Calculated properties

| Formula | Symmetry | Functional | Plasma frequency [eV] | Rms Fermi velocity [×10⁵ m/s] | Resistivity times mean free path [×10⁻¹⁶ Ω m²] | Lowest plasma frequency [eV] | Highest plasma frequency [eV] | Resistivity times mean free path along best axis [×10⁻¹⁶ Ω m²] | experiment |
|---|---|---|---|---|---|---|---|---|---|
| tetragonal Fe2Ni5Cu | #139 | r²SCAN | 6.52 | 6.25 | 9.63 | 6.48 | 6.58 | 9.43 | - |
| orthorhombic Sc6Ru5Sb | #71 | r²SCAN | 3.88 | 5.50 | 19.3 | 2.48 | 5.57 | 10.5 | - |
| monoclinic La11Cu4Si6 | #12 | r²SCAN | 0.98 | 1.44 | 78.1 | 0.74 | 1.25 | 49.1 | - |
| orthorhombic ordered ScIn0.5Al0.5 | #65 | r²SCAN | 3.78 | 4.58 | 17.7 | 3.72 | 3.82 | 17.1 | - |
| orthorhombic NbPtSi | #62 | r²SCAN | 2.85 | 3.10 | 20.3 | 2.54 | 3.04 | 17.7 | - |
| hexagonal EuCuAs | #194 | r²SCAN | 1.54 | 2.65 | 58.2 | 0.97 | 1.75 | 46.1 | - |
| tetragonal ScPd6Al | #123 | r²SCAN | 4.14 | 3.69 | 12.7 | 3.95 | 4.23 | 12.5 | - |
| monoclinic AuGe5Te4 | #8 | r2SCAN+rVV10 | 3.79 | 7.83 | 28.8 | 3.25 | 4.35 | 22.0 | - |
| tetragonal Ta6WFe | #139 | r²SCAN | 5.10 | 4.89 | 9.98 | 3.77 | 5.65 | 8.09 | - |
| CaMg2In9 | P4/mmm | r²SCAN | 6.97 | 10.4 | 11.2 | 6.42 | 7.23 | 10.6 | - |
| orthorhombic Zr7Ni10 | #64 | r²SCAN | 1.80 | 1.67 | 27.8 | 1.79 | 1.80 | 27.6 | - |
| monoclinic AgSnGeTe3 | #11 | r2SCAN+rVV10 | 3.10 | 5.95 | 32.5 | 1.05 | 4.12 | 18.8 | - |
| orthorhombic Y2PtSi3 | #44 | r²SCAN | 3.74 | 5.23 | 20.0 | 3.45 | 4.19 | 16.4 | - |
| hexagonal CeAuCd | #189 | r²SCAN | 3.41 | 3.66 | 16.9 | 3.09 | 3.99 | 11.8 | - |
| tetragonal MnCo2Zn | #123 | r²SCAN | 3.30 | 2.02 | 11.2 | 1.85 | 3.83 | 8.13 | - |
| Zr2ZnSb | P21/m | r²SCAN | 3.38 | 4.25 | 19.3 | 2.44 | 4.32 | 11.8 | - |
| orthorhombic Ag2MnSbS4 | #31 | r²SCAN | 0.39 | 1.67 | 603 | 0.21 | 0.60 | 286 | - |
| monoclinic MgHf3Zr2N6 | #12 | r²SCAN | 4.23 | 6.59 | 19.3 | 3.33 | 5.09 | 14.1 | - |
| WC-type NbN | - | r²SCAN | 1.32 | 2.94 | 88.4 | 1.13 | 1.41 | 78.8 | NbN (Fm-3m): plasma energy = 8.89 eV (film, Drude-Lorentz fit to a published dielectric function) |
| monoclinic Ba2UBe2P4 | #12 | r²SCAN | 0.99 | 2.38 | 145 | 0.69 | 1.22 | 116 | - |
| tetragonal ScTi2SnC | #123 | r²SCAN | 2.46 | 2.50 | 22.8 | 2.20 | 2.59 | 19.9 | - |
| monoclinic Tl2MnSb2S6 | #12 | r2SCAN+rVV10 | 1.82 | 2.75 | 43.8 | 1.61 | 2.05 | 35.9 | - |
| trigonal ZrTiInN | #164 | r²SCAN | 2.84 | 3.33 | 23.3 | 2.15 | 3.14 | 18.9 | - |
| monoclinic Rh3Se2 | #15 | r²SCAN | 2.45 | 2.36 | 21.1 | 2.23 | 2.79 | 15.8 | - |